r²SCAN predicts that TiMn2Al5 (I4/mmm, no. 139) has a bulk modulus of 112 GPa.
r²SCAN+rVV10 predicts that Ge3AsTe6 (P21/m) has a bulk modulus of 28 GPa.
r²SCAN gives Rh5Pt2 (C2/m, no. 12) a bulk modulus of 281 GPa.
r²SCAN gives Hf8C7 (Fm-3m, no. 225) a bulk modulus of 225 GPa.
r²SCAN gives MnO2 (Fd-3m) a bulk modulus of 116 GPa. As measured, MnO2 (pyrolusite, P42/mnm) has a bulk modulus of 260 GPa (isothermal).
r²SCAN gives MgNb15C8 (Cm, no. 8) (without spin polarization) a bulk modulus of 212 GPa.
r²SCAN gives Zr3Cu4Ge4 (Immm, no. 71) a bulk modulus of 143 GPa.
r²SCAN predicts that Co3Ir (Pm-3m, no. 221) has a bulk modulus of 226 GPa.
r²SCAN+U gives orthorhombic La2CoO4 (Cmce, no. 64) a bulk modulus of 135 GPa.
r²SCAN predicts that LuAcO3 (Pnma, no. 62) has a bulk modulus of 149 GPa.
r²SCAN gives Ce2NdNi9 (R-3m, no. 166) a bulk modulus of 145 GPa.
r²SCAN predicts that AuSi (Cmcm, no. 63) has a bulk modulus of 65 GPa.
r²SCAN gives NdPd3Si2 (C2/m, no. 12) a bulk modulus of 141 GPa.
r²SCAN gives PaPt3 (P63/mmc, no. 194) a bulk modulus of 219 GPa.
r²SCAN predicts that Cr2C (Pnnm, no. 58) (without spin polarization) has a bulk modulus of 298 GPa.
r²SCAN gives Ag4TeO5 (C2/c, no. 15) a bulk modulus of 66 GPa.
r²SCAN gives Ca3Ga2Ge4O14 (C2, no. 5) a bulk modulus of 117 GPa.
GGA-PBEsol gives LaNi3Cu2 (P6/mmm, no. 191) a bulk modulus of 142 GPa.
r²SCAN gives Co7Ni5 (Pmm2, no. 25) a bulk modulus of 218 GPa.
r²SCAN gives Ca2Zn16Al (R3m, no. 160) a bulk modulus of 80 GPa.
r²SCAN+rVV10 gives Sb4S3 (R-3m, no. 166) a bulk modulus of 36 GPa.
r²SCAN+rVV10 predicts that SrZr(BO3)2 (R-3, no. 148) has a bulk modulus of 114 GPa.
r²SCAN predicts that AlB2-type HfB2 has a bulk modulus of 257 GPa. In experiments on it, the bulk modulus is 282 GPa (powder, radial X-ray diffraction under pressure).
r²SCAN+rVV10 predicts that dreyerite (BiVO4) has a bulk modulus of 130 GPa. When BiVO4 (C2/c) is measured, the bulk modulus is 150 GPa.
r²SCAN gives Ca3Ir (Pnma, no. 62) a bulk modulus of 37 GPa.
r²SCAN+rVV10 gives EuCu (Pnma) a bulk modulus of 41 GPa.
r²SCAN+rVV10 predicts that Sc3GaO6 (Ia-3, no. 206) has a bulk modulus of 190 GPa.
r²SCAN gives Rh15Te16 (P2/m, no. 10) a bulk modulus of 123 GPa.
r²SCAN predicts that BiGeTe3 (P-31m, no. 162) has a bulk modulus of 16 GPa.
r²SCAN gives InBF4 (Pnma, no. 62) a bulk modulus of 19 GPa.
r²SCAN gives BaMg9In3 (C2/m, no. 12) a bulk modulus of 39 GPa.
r²SCAN+rVV10 gives Cd2ZnS3 (Imm2, no. 44) a bulk modulus of 68 GPa.